Computed values

compound & space group & case & method & remark & highest optical phonon frequency at Γ [cm-1] & measured \\
\hline
ZrSiC$_2$ & R3m & +1.5% axial strain in the [0001] direction & DFT (PBEsol) & without LO-TO splitting & 744 & - \\
2H-tungsten(IV) selenide & P6$_3$/mmc & -3% axial strain in the [0001] direction & PBE+D3(BJ) & without LO-TO splitting & 308 & unstrained WSe2 (P63/mmc): highest zone-centre phonon = 310 cm⁻¹ (resonant Raman scattering) \\
GeSb$_2$Se$_4$ & R3m & - & r2SCAN+rVV10 & without LO-TO splitting & 218 & - \\
niobium monophosphide (NbP) & I4$_1$md & at a pressure of 5 GPa & MACE-MPA-0 (machine-learned potential) & without LO-TO splitting & 299 & NbP (I41md) at ambient pressure: highest zone-centre phonon = 391 cm⁻¹ (single crystal, Raman at room temperature) \\
Bi$_2$PtSnO$_6$ & R-3 & - & DFT (PBE) & doubtful: it relaxed to a cell whose proportions differ from the given one's by over 8%; without LO-TO splitting & 510 & - \\
TiNbRu4 & F-43m & - & MACE-MPA-0 (machine-learned potential) & without LO-TO splitting & 313 & - \\
B1 strontium monotelluride & - & - & DFT (PBE) & without LO-TO splitting & 109 & - \\
PtZn$_2$ & Fm-3m & - & DFT (PBE) & without LO-TO splitting & 159 & - \\
NbBi & I41md & -0.8% biaxial strain in the (001) plane & DFT-LDA & without LO-TO splitting & 217 & - \\
YInN$_2$ & R-3m & - & DFT (PBEsol) & without LO-TO splitting & 544 & - \\
B2 WMo & Pm-3m & -4.5% uniaxial strain along [111] & DFT (PBE) & without LO-TO splitting & 215 & - \\
ordered GaP$_{0.75}$As$_{0.25}$ & Amm2 & +1.5% axial strain in the [100] direction & DFT (PBEsol) & without LO-TO splitting & 354 & - \\
ordered Cs$_{0.5}$K$_{0.5}$Cl & Cmcm & lattice fixed to that of CsAgCl$_2$ & DFT (PBEsol) & without LO-TO splitting & 308 & - \\
ZrPtS4 & P2/m & +3% uniaxial strain along [001], other dimensions held & PBE+D3(BJ) & without LO-TO splitting & 330 & - \\
La$_2$ZnPbSi$_2$ & Imm2 & - & MACE-MPA-0 (machine-learned potential) & doubtful: it relaxed to a cell whose proportions differ from the given one's by over 8%; without LO-TO splitting & 298 & - \\
RuCo$_2$NiSi$_8$ & Cm & - & MACE-MPA-0 (machine-learned potential) & without LO-TO splitting & 360 & - \\
Al$_3$As$_2$Bi & P3m1 & lattice fixed to that of Al$_3$As$_2$Sb & PET-MAD-S 1.6 (machine-learned potential) & without LO-TO splitting & 374 & - \\
AuInPtSn & F-43m & - & MACE-MPA-0 (machine-learned potential) & without LO-TO splitting & 109 & - \\
SnGeSe2 & - & sheet, +0.8% uniaxial strain in its plane, at right angles to a shortest lattice vector & DFT (PBEsol) & without LO-TO splitting & 224 & - \\
ordered ZnSe$_{0.8}$Te$_{0.2}$ & Imm2 & - & PET-OMAD-S (machine-learned potential) & without LO-TO splitting & 225 & - \\
Cd3Zn3SSe5 & P3m1 & - & PET-OMAD-S (machine-learned potential) & without LO-TO splitting & 309 & - \\
In$_2$GaAlSe$_6$ & P-6m2 & - & revPBE+D3(BJ) & without LO-TO splitting & 363 & - \\
HfZrV$_2$O$_8$ & C222 & - & PET-OMat-S (machine-learned potential) & without LO-TO splitting & 807 & - \\
InAlPSb & P-4m2 & - & MACE-MPA-0 (machine-learned potential) & without LO-TO splitting & 349 & - \\
NaAgCl$_2$ & P4/mmm & (110) biaxial strain, ε = +2.4% & DFT (PBEsol) & without LO-TO splitting & 227 & - \\
GaAlNP & P3m1 & +2.4% uniaxial strain along [11-20], other dimensions held & PET-OMat-S (machine-learned potential) & without LO-TO splitting & 637 & - \\
omega-Ta & P6/mmm & - & EAM (force field) & without LO-TO splitting & 144 & - \\
Pt$_3$Ni$_3$GeSi$_2$ & I-4m2 & - & PET-OMat-S (machine-learned potential) & without LO-TO splitting & 404 & - \\
Sn2Ge3SiN8 & Cm & +1.5% biaxial strain in the (001) plane, other dimensions held & PET-OMAD-S (machine-learned potential) & without LO-TO splitting & 828 & - \\
AlB2-type YB2 & P6/mmm & -1% biaxial strain in the (0001) plane & r2SCAN meta-GGA & without LO-TO splitting & 630 & - \\
ordered AlSe$_{0.5}$S$_{0.5}$ & Pmn2$_1$ & uniaxially strained by +1% along [001], zero transverse strain & DFT (PBE) & without LO-TO splitting & 454 & - \\
Al3PAs2 & Imm2 & - & DFT (PBEsol) & without LO-TO splitting & 417 & - \\